First-principles data

## Mg5Zn2In (Fmmm, #69)
r2SCAN meta-GGA results
lattice parameter c: 13.04 Å

## ordered Sr0.5Ca0.5TiN2 (P4mm, #99), substitutional sulfur on the nitrogen site (site 3 of 3), substitution level 1/16
r2SCAN meta-GGA results
lattice parameter c: 7.609 Å
average bond length at the dopant site (4 nearest neighbors): 2.377 Å
relative change in mean atomic volume: 3.639 %

## PrAlGe (I41md, #109)
GGA-PBEsol results
remark: doubtful
lattice parameter c: 14.79 Å
measured: a = 4.25, c = 14.623 Å (295 K, powder X-ray diffraction)

## Li2AgAsS4 (I-42m)
GGA-PBEsol results
remark: doubtful
lattice parameter c: 10.55 Å

## YbCr2Si2 (I4/mmm, #139)
GGA-PBEsol results
lattice parameter c: 10.83 Å

## Ti5Se4 (I4/m, #87), substitutional tin on the titanium site (7-fold site), substitution level 1/15
r2SCAN meta-GGA results
lattice parameter c: 3.529 Å
average bond length at the dopant site (7 nearest neighbors): 2.853 Å
relative change in mean atomic volume: 2.718 %

## Sr2RhNi3Sb4 (C222, #21), substitutional cobalt on the nickel site (4-fold site), substitution level 1/9
r2SCAN meta-GGA results
lattice parameter c: 10.24 Å
average bond length at the dopant site (4 nearest neighbors): 2.634 Å
relative change in mean atomic volume: 0.117 %

## CuAu-type copper indium sulfide, substitutional silver on the copper site, doped with 25% silver
HSE06 hybrid DFT results
remark: doubtful
lattice parameter c: 5.620 Å
relative change in mean atomic volume: 3.514 %

## ordered Cs0.5Rb0.5MgBi (P4mm, #99), substitutional gold on the magnesium site, substitution level 1/8
r2SCAN meta-GGA results
lattice parameter c: 9.091 Å
average bond length at the dopant site (4 nearest neighbors): 2.901 Å
relative change in mean atomic volume: 0.185 %

## delafossite silver aluminate (R-3m, #166), substitutional boron on the aluminum site, substitution level 1/7
r2SCAN meta-GGA results
lattice parameter c: 18.35 Å
relative change in mean atomic volume: -0.537 %

## minium (red lead), substitutional germanium on the lead site (3-fold site), substitution level 1/12
r2SCAN meta-GGA results
lattice parameter c: 6.594 Å
average bond length at the dopant site (3 nearest neighbors): 1.927 Å
relative change in mean atomic volume: -1.969 %

## stannite-type Cu2HgSnSe4, substitutional platinum on the tin site, substitution level 1/4
r2SCAN meta-GGA results
remark: doubtful: two programs disagree under PBEsol
lattice parameter c: 11.35 Å

## Zr2ZnGa (Fmmm, #69)
GGA-PBEsol results
lattice parameter c: 7.777 Å
density: 7.346 g cm⁻³
⟨dNN⟩: 2.898 Å
average distance d_avg from Ga to the 12 nearest atoms: 2.944 Å

## tricobalt nitride (Co3N) (P6322, #182), substitutional antimony on the cobalt site, substitution level 1/18
r2SCAN meta-GGA results
remark: doubtful
lattice parameter c: 4.300 Å
average bond length at the dopant site (2 nearest neighbors): 2.485 Å
relative change in mean atomic volume: 6.213 %

## SrZnC2O6 (R-3, #148), substitutional selenium on the oxygen site, substitution level 1/24
HSE06 hybrid DFT results
lattice parameter c: 17.18 Å
avg. dopant–NN distance: 1.877 Å
relative change in mean atomic volume: 4.930 %

## ordered Ti2HfIr2CoAl0.5Ga1.5 (Fmm2, #42)
r2SCAN meta-GGA results
remark: doubtful
lattice parameter c: 15.14 Å

## MgAg2SiS4 (Fmm2, #42)
HSE06 hybrid DFT results
lattice parameter c: 11.64 Å
density: 3.776 g cm⁻³
⟨dNN⟩: 2.283 Å
average distance d_avg from Mg to the 4 nearest atoms: 2.481 Å

## germanium disulfide (GeS2) (Fdd2, #43)
HSE06 hybrid DFT results
remark: doubtful: two programs disagree under PBEsol
lattice parameter c: 8.325 Å
measured: a = 11.66, b = 22.34, c = 6.86 Å (diffraction, on the paper's own axes)

## FrKAu4P2 (I-4m2, #119), substitutional copper on the gold site, substitution level 1/16
r2SCAN meta-GGA results
lattice parameter c: 14.07 Å
average bond length at the dopant site (2 nearest neighbors): 2.171 Å
relative change in mean atomic volume: -1.471 %

## Ni3Sn-type Ti3In, substitutional bismuth on the titanium site, substitution level 1/18
r2SCAN meta-GGA results
lattice parameter c: 4.811 Å
average bond length at the dopant site (12 nearest neighbors): 3.018 Å
relative change in mean atomic volume: 2.250 %

## stannite Cu2HgSnTe4, substitutional tungsten on the tin site, substitution level 1/4
r2SCAN meta-GGA results
remark: doubtful: two programs disagree under PBEsol
lattice parameter c: 12.26 Å

## tetragonal perovskite potassium niobate, substitutional calcium on the potassium site, substitution level 1/8
GGA-PBEsol results
remark: doubtful
lattice parameter c: 3.984 Å
relative change in mean atomic volume: -1.301 %

## Mo2S2SeTe (P3m1), Bi substituting for Se, 1 in 4
r2SCAN+D3(BJ) results
remark: doubtful: two programs disagree under rev-vdW-DF2
lattice parameter c: 12.82 Å

## D019 Mn3Ga, substitutional hafnium on the manganese site, substitution level 1/18
r2SCAN meta-GGA results
remark: not the ground state
lattice parameter c: 4.321 Å
average bond length at the dopant site (12 nearest neighbors): 2.756 Å
relative change in mean atomic volume: -4.765 %

## KNaBeGeCl6 (R3, #146)
GGA-PBEsol results
remark: doubtful
lattice parameter c: 20.46 Å

## 3R-silver indium oxide, substitutional vanadium on the indium site, substitution level 1/7
r2SCAN meta-GGA results
remark: doubtful
lattice parameter c: 18.88 Å

## delafossite copper gallium oxide, substitutional gold on the gallium site, doped with 25% gold
HSE06 hybrid DFT results
lattice parameter c: 17.07 Å
average bond length at the dopant site (6 nearest neighbors): 2.189 Å
relative change in mean atomic volume: 7.104 %

## CaMg8Y3 (P3m1, #156), substitutional titanium on the yttrium site (next to 3 Ca, 12 Mg and 1 Y), substitution level 1/9
r2SCAN meta-GGA results
lattice parameter c: 9.852 Å

## Cd4Hg2S3Se3 (Pmm2, #25), substitutional gold on the cadmium site (site 4 of 4), substitution level 1/8
r2SCAN meta-GGA results
remark: doubtful
lattice parameter c: 17.81 Å

## YbCu2 (P63/mmc, #194), substitutional gold on the copper site (site 2 of 2), doped with 12.5% gold
r2SCAN meta-GGA results
remark: doubtful
lattice parameter c: 8.490 Å
average bond length at the dopant site (6 nearest neighbors): 2.657 Å
relative change in mean atomic volume: 3.540 %

## scheelite-type lutetium orthovanadate (I41/a, #88), substitutional silver on the vanadium site, substitution level 1/4
r2SCAN meta-GGA results
lattice parameter c: 10.81 Å
average bond length at the dopant site (4 nearest neighbors): 1.966 Å
relative change in mean atomic volume: 0.468 %

## chalcopyrite silver aluminum sulfide, substitutional tin on the sulfur site, doped with 25% tin
GGA-PBEsol results
lattice parameter c: 10.27 Å
average bond length at the dopant site (4 nearest neighbors): 2.715 Å
relative change in mean atomic volume: 3.102 %